When NaCl-type barium sulphide is calculated with PBEsol (remark: without LO-TO splitting), the top zone-centre optical mode is 148 cm⁻¹. Experimentally, it has a highest zone-centre phonon of 150 cm⁻¹ (infrared reflection TO mode).

When Ba3ZrTi2O9 (space group Pmm2, no. 25) (+1.12% shear strain between [100] and [010]) is calculated with PBE, the strain energy is 0.552 meV/atom and the shear stress σs is 1.122 GPa.

We ran SevenNet-0 (machine-learned potential) on Ba2ZrTaO6 (space group P4/mmm, no. 123) and found that its polycrystalline shear modulus in the Voigt-Reuss-Hill approximation is 76.02 GPa, its Hill-averaged Young's modulus is 196.1 GPa, its single-crystal elastic constant C11 is 288.8 GPa, its single-crystal elastic constant C12 is 89.44 GPa, its single-crystal elastic constant C13 is 89.28 GPa and its single-crystal elastic constant C33 is 283.5 GPa.

We ran MACE-MPA-0 (machine-learned potential) on a 2D form of titanium(III) fluoride (-1% biaxial strain in its plane) and found that its strain energy is 0.193 meV/atom and its avg. in-plane σ2D (tension > 0) is -0.108 N/m.

When YAlN2 (space group P4/mmm, no. 123) (on the lattice of ScAlN2) is calculated with GW (G0W0 from PBE), the calculated energy gap is 0.70 eV.

We ran PBE on TaNb3P4 (space group Pm) and found that its crystal density is 7.031 g/cm3, its average distance from each atom to its closest neighbor is 2.452 angstrom, its cell parameter a is 6.384 angstrom, its b is 3.337 angstrom, its cell length c is 6.589 angstrom and its lattice angle β of the conventional cell is 100.9 degrees.

We ran PBEsol on a 2D form of molybdenum(VI) oxide (+0.75% biaxial strain in its plane) (remark: doubtful) and found that its CBM effective mass is 0.64 m₀.

When Mg2Zn4Se3Te3 (space group P3m1) is calculated with MACE-MPA-0+D3(BJ) (machine-learned potential), the polycrystalline shear modulus in the Voigt-Reuss-Hill approximation is 17.12 GPa, the Hill-averaged Young's modulus is 46.01 GPa, the single-crystal elastic constant C11 is 74.24 GPa, the single-crystal elastic constant C12 is 40.47 GPa, the single-crystal elastic constant C13 is 30.10 GPa and the single-crystal elastic constant C33 is 91.01 GPa.

We ran PBE+D3(BJ) on tetradymite-type Sb2SeTe2 (space group R-3m) (+1.6% biaxial strain in the (0001) plane) and found that its volume per atom is 30.1 A^3/atom. In the lab, unstrained Sb2SeTe2 (R-3m) shows a volume of 30.32 Å³/atom (302 K, diffraction).

We ran PBEsol on RePtNiGa (space group F-43m, no. 216) (on the lattice of MnPtNiGa) and found that its net magnetization is 0.00 μ_B/atom.

We ran GFN1-xTB (tight binding) on MoW3S8 (space group R3m) (-2.25% biaxial strain in the (0001) plane, other dimensions held) and found that its calculated Eg (direct) is 1.886 eV. Experimentally, Mo0.25W0.75S2 (alloy, P63/mmc) has an optical gap of 1.9 eV (1 layer, reflectance contrast at room temperature).

We ran PBE+U on Na4Ti3Mn2O12 (space group P-3) and found that its maximum site-projected spin moment is 2.960 Bohr magnetons.

When HfTa3C2N2 (space group P3m1, no. 156) is calculated with PBE, the volume per atom is 11.7 A^3/atom.

When KInClBr (space group P4mm, no. 99) (on the lattice of TlInClBr) is calculated with PBEsol, the calculated energy gap is 2.35 eV.

We ran PET-OMat-S+D3(BJ) (machine-learned potential) on In3Ga2AlAs6 (space group P3m1, no. 156) and found that its E_f is -0.21 eV/atom.

We ran WC on TeMoO6 (space group P4/mmm, no. 123) (remark: doubtful: it includes the strain energy of another functional's geometry) and found that its E_f is -1.23 eV/atom.

When InTiF4 (space group P-43m, no. 215) is calculated with LAK, the volume per atom is 22.1 A^3/atom.

We ran r2SCAN on ScAl3O6 (space group Cm, no. 8) and found that its direction-averaged hole mass mh (harmonic mean) is 3.698 m₀.

We ran MACE-MPA-0+D3(BJ) (machine-learned potential) on strontium stannate (space group Imma, no. 74) (+1.5% biaxial strain in the (001) plane) and found that its strain energy is 4.734 meV/atom and its mean in-plane normal stress in the tension-positive convention is 3.659 GPa.

We ran PBE on In5P3As2 (space group R3m, no. 160) and found that its volume per atom is 28.1 A^3/atom.

We ran r2SCAN on TiCu (space group P-6m2, no. 187) and found that its DOS(EF) is 1.024 states/eV per atom and its mean carrier speed at the Fermi energy is 3.136 10⁵ m/s.

When Cu3Zn2Al5 (space group Cm, no. 8) is calculated with PBEsol, the cell parameter a is 12.10 angstrom, the b is 4.174 angstrom, the cell length c is 7.030 angstrom, the crystal density is 5.224 g/cm3, the average distance from each atom to its closest neighbor is 2.477 angstrom and the lattice angle β of the conventional cell is 125.2 degrees.

We ran PBE on SiGeC14 (space group Imm2) (-1.5% biaxial strain in the (001) plane) and found that its cell parameter a is 5.293 angstrom, its b is 5.373 angstrom, its cell length c is 7.805 angstrom, its crystal density is 4.023 g/cm3, its average distance from each atom to its closest neighbor is 1.590 angstrom and its shortest bond length from C to its first coordination sphere is 1.509 angstrom.

When AsNbS4 (space group P-6m2, no. 187) is calculated with optB88-vdW, the density of electronic states g(E) within roughly 0.2 eV on either side of the Fermi level is 0.684 states/eV per atom.

When a 2D form of germanium monosulfide (on the lattice of GeSe) is calculated with PBE+SOC, the ionization potential (IP) is 5.24 eV.

We ran HSE06@PBE on PtOS (space group P3m1, no. 156) and found that its calculated energy gap is 1.39 eV.

When GeSi6C6Sn (space group R3m, no. 160) (+2% uniaxial strain along [11-20]) is calculated with PBE, the density of electronic states g(E) within roughly 0.4 eV on either side of the Fermi level is 0.118 states/eV per atom, the strain energy is 3.829 meV/atom and the uniaxial tensile stress (negative in compression) is 5.179 GPa.

We ran LDA on BC2N (space group Pmm2, no. 25) and found that its calculated Eg (direct) is 1.842 eV.

When Mn (space group Fm-3m) is calculated with revPBE, the density of electronic states g(E) within roughly 0.2 eV on either side of the Fermi level is 1.512 states/eV per atom and the mean carrier speed at the Fermi energy is 3.935 10⁵ m/s.

When PAsO4 (space group Pnma, no. 62) (-1.6% biaxial strain in the (001) plane) is calculated with PBE+D3(BJ), the calculated energy gap is 4.65 eV.

We ran TPSS on VTaC2 (space group R-3m, no. 166) (+2.25% uniaxial strain along [0001]) and found that its volume per atom is 10.2 A^3/atom.

We ran CHGNet 0.3.0 (machine-learned potential) on Mo6SbS8 (space group R-3) (+4.5% biaxial strain in the (0001) plane, other dimensions held) and found that its strain energy is 11.07 meV/atom and its mean in-plane normal stress in the tension-positive convention is 1.944 GPa.